DFT results

Formula	Case	Theory	Remark	Highest phonon wavenumber at q = 0 (without LO–TO splitting) [cm^-1]	measured
B1 ZnO	-	PBEsol	without LO-TO splitting	236	ZnO (P63mc): highest zone-centre phonon = 551.7 cm⁻¹ (single crystal, 10 K, inelastic neutron scattering)
quaternary Heusler VFeCoSi	lattice fixed to that of VFeCoGa	r2SCAN	without LO-TO splitting	314	-